Computed values

rhombohedral Al4C3, biaxial ε_∥ = -1.5%, (0001) plane by DFT (PBEsol) => lattice parameter a 3.289 angstrom, c 25.10 angstrom, D_calc 3.051 g/cc, ⟨d_NN⟩ 1.955 angstrom, smallest first-neighbour distance of carbon 1.920 angstrom, largest C–ligand distance in the first coordination shell 2.184 angstrom [experimental value: unstrained Al4C3 (R-3m): a = 3.338, c = 24.989 Å (X-ray diffraction), density 3 g/cm³ (X-ray density, X-ray diffraction)]
SrCaV2O6 (No. 123) by DFT (PBE) => lattice parameter a 3.837 angstrom, c 7.659 angstrom, D_calc 4.793 g/cc, ⟨d_NN⟩ 2.066 angstrom
AlB5N6 (No. 38), at 2 GPa by rev-vdW-DF2 => lattice parameter a 6.138 angstrom, lattice constant b 2.589 angstrom, c 13.75 angstrom, D_calc 2.509 g/cc, ⟨d_NN⟩ 1.474 angstrom, smallest first-neighbour distance of boron 1.376 angstrom
Ba3WO6 (R-3) by r2SCAN meta-GGA => lattice parameter a 10.32 angstrom, c 12.04 angstrom, D_calc 6.208 g/cc, ⟨d_NN⟩ 2.152 angstrom, smallest first-neighbour distance of tungsten 1.945 angstrom, largest W–ligand distance in the first coordination shell 1.952 angstrom
Sc2InAlN4 (Cm), at 10 GPa by DFT (PBE) => lattice parameter a 10.34 angstrom, lattice constant b 3.113 angstrom, c 5.364 angstrom, D_calc 5.614 g/cc, ⟨d_NN⟩ 2.139 angstrom, smallest first-neighbour distance of nitrogen 2.080 angstrom
CuAu2In3 (P3m1) by DFT (PBEsol) => lattice parameter a 3.428 angstrom, c 12.03 angstrom, D_calc 10.88 g/cc, ⟨d_NN⟩ 2.717 angstrom
NbSeTe (No. 156), biaxial ε_∥ = -3.6%, (0001) plane by PBE+D3(BJ) => lattice parameter a 3.395 angstrom, c 26.48 angstrom, D_calc 7.524 g/cc, ⟨d_NN⟩ 2.659 angstrom, smallest first-neighbour distance of selenium 2.573 angstrom, largest Se–ligand distance in the first coordination shell 2.596 angstrom
NbReS2Te2 (No. 187), at 2 GPa by PBE+D3(BJ) => lattice parameter a 3.341 angstrom, c 12.57 angstrom, D_calc 8.174 g/cc, ⟨d_NN⟩ 2.588 angstrom, smallest first-neighbour distance of rhenium 2.404 angstrom, largest Re–ligand distance in the first coordination shell 2.404 angstrom
Mg2ZrO4 (Imma), +2% uniaxial strain along [010] by DFT (PBEsol) => lattice parameter a 6.041 angstrom, lattice constant b 6.433 angstrom, c 8.555 angstrom, D_calc 4.072 g/cc, ⟨d_NN⟩ 2.042 angstrom, smallest first-neighbour distance of oxygen 2.015 angstrom
In2Ga6Te3Se5 (No. 156) by r²SCAN+D3(BJ) => lattice parameter a 3.945 angstrom, c 33.19 angstrom, D_calc 5.293 g/cc, ⟨d_NN⟩ 2.532 angstrom, smallest first-neighbour distance of selenium 2.516 angstrom, largest Se–ligand distance in the first coordination shell 2.628 angstrom
InAl3O6 (No. 146) by DFT (PBEsol) => lattice parameter a 4.965 angstrom, c 13.32 angstrom, D_calc 5.111 g/cc, ⟨d_NN⟩ 1.898 angstrom, smallest first-neighbour distance of oxygen 1.867 angstrom, largest O–ligand distance in the first coordination shell 2.066 angstrom
GeSc2Se2Te2 (Imm2) by DFT (PBEsol) => lattice parameter a 5.567 angstrom, lattice constant b 5.714 angstrom, c 11.16 angstrom, D_calc 5.384 g/cc, ⟨d_NN⟩ 2.688 angstrom
kagome LuMn6Sn6 (No. 191), biaxial ε_∥ = +1%, (0001) plane by DFT (PBE) => lattice parameter a 5.484 angstrom, c 8.907 angstrom, D_calc 8.709 g/cc, ⟨d_NN⟩ 2.761 angstrom, smallest first-neighbour distance of lutetium 2.964 angstrom, largest Lu–ligand distance in the first coordination shell 3.522 angstrom [experimental value: unstrained LuMn6Sn6 (P6/mmm): a = 5.508, c = 8.989 Å (powder X-ray diffraction)]
K3InCl6 (No. 225), at 4.5 GPa by r2SCAN meta-GGA => lattice parameter a 10.32 angstrom, D_calc 2.691 g/cc, ⟨d_NN⟩ 2.712 angstrom, smallest first-neighbour distance of potassium 2.714 angstrom, largest K–ligand distance in the first coordination shell 3.650 angstrom, volume change -13.72 %
B12PbSi (No. 123) by DFT (PBE) => lattice parameter a 4.178 angstrom, c 8.352 angstrom, D_calc 4.158 g/cc, ⟨d_NN⟩ 1.882 angstrom
Ba2HgZnO4 (P4/mmm) by DFT (PBE) => lattice parameter a 4.049 angstrom, c 9.439 angstrom, D_calc 6.489 g/cc, ⟨d_NN⟩ 2.196 angstrom, smallest first-neighbour distance of mercury 2.013 angstrom, largest Hg–ligand distance in the first coordination shell 2.013 angstrom
Ge2N2O (No. 36), biaxial ε_∥ = +1.5%, (001) plane by DFT (PBE) => lattice parameter a 9.601 angstrom, lattice constant b 5.937 angstrom, c 5.176 angstrom, D_calc 4.261 g/cc, ⟨d_NN⟩ 1.820 angstrom, smallest first-neighbour distance of oxygen 1.799 angstrom [experimental value: Ge2N2O (Cmc21): a = 9.312, b = 5.755, c = 5.105 Å (time-of-flight neutron diffraction, on the paper's own axes)]
Fe3CoPt3Ni5 (No. 25), biaxial ε_∥ = +1%, (001) plane by DFT (PBEsol) => lattice parameter a 3.647 angstrom, lattice constant b 3.650 angstrom, c 10.83 angstrom, D_calc 12.73 g/cc, ⟨d_NN⟩ 2.560 angstrom, smallest first-neighbour distance of iron 2.560 angstrom
TaNbTe5 (No. 6) by DFT (PBE) => lattice parameter a 5.543 angstrom, lattice constant b 5.575 angstrom, c 8.598 angstrom, D_calc 5.981 g/cc, ⟨d_NN⟩ 2.716 angstrom, β (conventional cell) 107.7 degrees
Sr4Fe4O11 (Cmmm), -3% uniaxial strain along [001] by r2SCAN meta-GGA => lattice parameter a 7.736 angstrom, lattice constant b 11.04 angstrom, c 5.303 angstrom, D_calc 5.498 g/cc, ⟨d_NN⟩ 2.036 angstrom, smallest first-neighbour distance of strontium 2.532 angstrom [experimental value: Sr4Fe4O11 (Cmmm): a = 7.702, b = 10.974, c = 5.473 Å (diffraction, on the paper's own axes)]
MgCdPI (No. 156), biaxial ε_∥ = +1%, (0001) plane by PBE+D3(BJ) => lattice parameter a 4.389 angstrom, c 7.423 angstrom, D_calc 3.950 g/cc, ⟨d_NN⟩ 2.569 angstrom, smallest first-neighbour distance of phosphorus 2.409 angstrom, largest P–ligand distance in the first coordination shell 2.535 angstrom
TiWN (No. 156), uniaxially strained by +1.5% along [0001] by DFT (PBE) => lattice parameter a 2.993 angstrom, c 4.777 angstrom, D_calc 11.01 g/cc, ⟨d_NN⟩ 2.100 angstrom, smallest first-neighbour distance of titanium 2.081 angstrom, largest Ti–ligand distance in the first coordination shell 2.081 angstrom
GaAlAsSb (No. 6) by DFT (PBE) => lattice parameter a 6.945 angstrom, lattice constant b 4.220 angstrom, c 7.309 angstrom, D_calc 4.549 g/cc, ⟨d_NN⟩ 2.542 angstrom, β (conventional cell) 90.01 degrees
LaBiAl2O6 (No. 121) by r2SCAN meta-GGA => lattice parameter a 5.325 angstrom, c 7.616 angstrom, D_calc 7.656 g/cc, ⟨d_NN⟩ 2.021 angstrom, smallest first-neighbour distance of oxygen 1.904 angstrom, largest O–ligand distance in the first coordination shell 1.904 angstrom